Calculations on RbCd4P2Bi (No. 166) with r2SCAN+rVV10 yield a formation energy of -0.2 eV/atom. With r2SCAN meta-GGA, we obtain for CaPtLi2 (No. 123) (with the lattice vectors of CaPtAu2) (remark: doubtful) a mean Fermi velocity of 5.306 10⁵ m/s. With DFT (PBEsol), we obtain for Zr2VAl3 (No. 166) ([0001] axis strained uniaxially by +2.4%) a density of states within about 0.2 eV of the Fermi level of 0.989 states/eV per atom, a spin polarisation near the Fermi level of -3.38 %, a largest spin moment on one atom of 0.352 μB, an energy relative to the unstrained cell of 5.929 meV/atom and a uniaxial stress, positive in tension of 4.693 GPa. With r2SCAN meta-GGA, we obtain for Ga5P3Sb2 (No. 160) a lattice constant a of 4.051 Å, a lattice constant c of 49.69 Å, a density of 4.833 g/cm³ and a mean distance to the nearest neighbour of 2.428 Å. Calculations on Li3SbSe3S (No. 8) with HSE06 hybrid DFT yield a computed band gap of 2.6 eV. With HSE06 hybrid DFT, we obtain for Ta2NbAu (No. 123) a lowest optical phonon at the zone centre (negative if imaginary) of 104.3 cm⁻¹. Calculations on TiAu4 (No. 87) (biaxial ε_∥ = +2.4%, (110) plane) with PET-OMAD-S (machine-learned potential) yield an energy relative to the unstrained cell of 10.56 meV/atom and a mean in-plane stress, positive in tension of 4.266 GPa. Calculations on Hf8AlPb3 (No. 89) with HSE06 hybrid DFT yield a volume of 23 Å³/atom. With HSE12s, we obtain for Y2GaAl (P4/mmm) a lowest optical phonon at the zone centre (negative if imaginary) of 109.8 cm⁻¹. Calculations on ZnAlBO4 (No. 82) (biaxial ε_∥ = -1.6%, (001) plane) with r2SCAN+D4 yield a volume of 10 Å³/atom. Calculations on In2ZrF6 (No. 12) ([100] axis strained uniaxially by -1%) with DFT (PBEsol) yield a static dielectric constant of 24. With DFT-LDA, we obtain for Au2CdSiSe4 (No. 121) a volume of 24 Å³/atom. With PET-OMat-S (machine-learned potential), we obtain for SrAsH (No. 11) a lowest optical phonon at the zone centre (negative if imaginary) of 56.61 cm⁻¹. Calculations on V5MoNi2 (No. 115) with r2SCAN meta-GGA yield a density of states within about 0.4 eV of the Fermi level of 1.262 states/eV per atom, a shear modulus (Hill average) of 102.8 GPa, a Young's modulus (Hill average) of 267.1 GPa, a highest zone-centre vibration of the computed cell of 318.1 cm⁻¹, an energy of mixing from V3Ni and Mo3Ni in the Pm-3n structure of -0.007 meV/atom and a Poisson's ratio (Hill average) of 0.300. Calculations on Sr2ZnO2Br2 (No. 12) (biaxial ε_∥ = +0.5%, (100) plane) with DFT (PBEsol) yield a computed smallest direct gap of 3.722 eV. Calculations on SrO2 (Cmcm) (-3% uniaxial strain along [100]) with DFT-LDA yield an energy relative to the unstrained cell of 0.630 meV/atom and a uniaxial stress, positive in tension of -0.357 GPa. With rVV10, we obtain for indium(II) selenide (No. 12) ([001] axis strained uniaxially by -3%) (remark: doubtful: it relaxed to a cell whose proportions differ from the given one's by over 8%) a computed band gap of 0.4 eV. Experiment gives unstrained InSe (phase not stated) a band gap of 1.2 eV. With HSE12s, we obtain for yttrium hypocarbide electride a volume of 23 Å³/atom. Measurements on it find a volume of 22.71 Å³/atom (diffraction). With r2SCAN+D3(BJ)-ATM, we obtain for CsIBr6 (No. 166) a hole mass (harmonic mean over directions) of 1.455 m_e. Calculations on KScTe2 (No. 166) with r2SCAN meta-GGA yield a hole mass (harmonic mean over directions) of 0.315 m_e. Calculations on elemental ruthenium ([11-20] axis strained uniaxially by -1.5%) with GFN1-xTB (tight binding) yield an energy relative to the unstrained cell of 3.954 meV/atom and a uniaxial stress, positive in tension of -6.222 GPa. With r2SCAN meta-GGA, we obtain for MgRuO4 (No. 30) (biaxial ε_∥ = +0.8%, (001) plane) (remark: without LO-TO splitting) a highest zone-center phonon of 716 cm-1. Calculations on Ru2NiCu (R-3m) with PET-OMat-S (machine-learned potential) yield a volume of 13 Å³/atom. Calculations on Cd3BeS3Te (No. 160) with LC-ωPBE yield a bulk modulus of 69 GPa.